Li2P2Zr in P-3m1, no. 164 by DFT (PBEsol) => cell volume per atom 17 A^3/atom
AsB4P3 in Cm, no. 8 by MS-B86bl => cell volume per atom 12 A^3/atom
ClCsO6Ti in P312, no. 149 by MACE-MPA-0 (machine-learned potential) => cell volume per atom 16 A^3/atom
AgLaSi in I4_1md, no. 109 by rMS-RPBEl => cell volume per atom 24 A^3/atom
Cu2O3 in Fdd2 by PBEsol+U+D3 => cell volume per atom 9 A^3/atom
ZnCd2S3 in P-3m1 by HSE06 hybrid DFT => cell volume per atom 19 A^3/atom
Ge4SSe2Te in P4/mmm by DFT (PBEsol) => cell volume per atom 22 A^3/atom
AuFe2Pd3 in P4/mmm, no. 123 by DFT (PBEsol) => cell volume per atom 14 A^3/atom
CsPbI3 in Cmcm by PET-OMat-S (machine-learned potential) => cell volume per atom 49 A^3/atom [experimental value: CsPbI3 (Pnma): volume = 47.46 Å³/atom (295 K, diffraction)]
Al2GaInP4 in Cm, no. 8, -3% biaxial strain in the (001) plane by MS1 => cell volume per atom 21 A^3/atom
MgZnGa4O8 in F-43m by DFT (PBEsol) => cell volume per atom 10 A^3/atom
MoNZr in P4/nmm, no. 129 by PET-MAD-S 1.6 (machine-learned potential) => cell volume per atom 13 A^3/atom